Calculated properties

In experiments on Na2Mg(CO3)2 (R-3), the bulk modulus is 68.6 GPa (single crystal, synchrotron single-crystal XRD in a diamond-anvil cell). We ran r2SCAN, Reuss's bound, as under hydrostatic pressure on Na2Mg(CO3)2 (space group R-3) and found that its bulk modulus is 73 GPa.
We ran DFT (PBE) on BaCoF4 (space group Cmc21, no. 36) and found that its formation energy is -2.8 eV/atom.
Experimentally, CaO (Fm-3m) has a shear modulus of 76.1 GPa (lime, ultrasonic), a Young's modulus of 200 GPa (ceramic), a Poisson's ratio of 0.21 (polycrystal, 298 K), a C11 of 224 GPa (cubic) and a C12 of 60 GPa (lime, single crystal, 298 K). When CaO is calculated with RPBE, the isotropic shear modulus is 67.9 GPa, the isotropic Young's modulus is 165 GPa, the isotropic Poisson's ratio is 0.211, the elastic constant C11 is 175 GPa, the elastic constant C12 is 54.8 GPa and the elastic constant C13 is 54.8 GPa.
Measurements on Rb3Ta2AsS11 (Cc) find a volume of 25.67 Å³/atom (100 K, diffraction). We ran DFT (PBE) on Rb3Ta2AsS11 (space group Cc, no. 9) and found that its volume is 29 Å³/atom.